Q: What does DFT-HSE06 give for HfTa3SiC2 [Cmcm, no. 63]?
A: The volume is 13.8 Å³/atom.

Q: What does AM05 give for 2H-ScCuO2 [P63/mmc]?
A: The volume is 12.7 Å³/atom.
In the lab, it shows a volume of 12.77 Å³/atom (100 K, diffraction).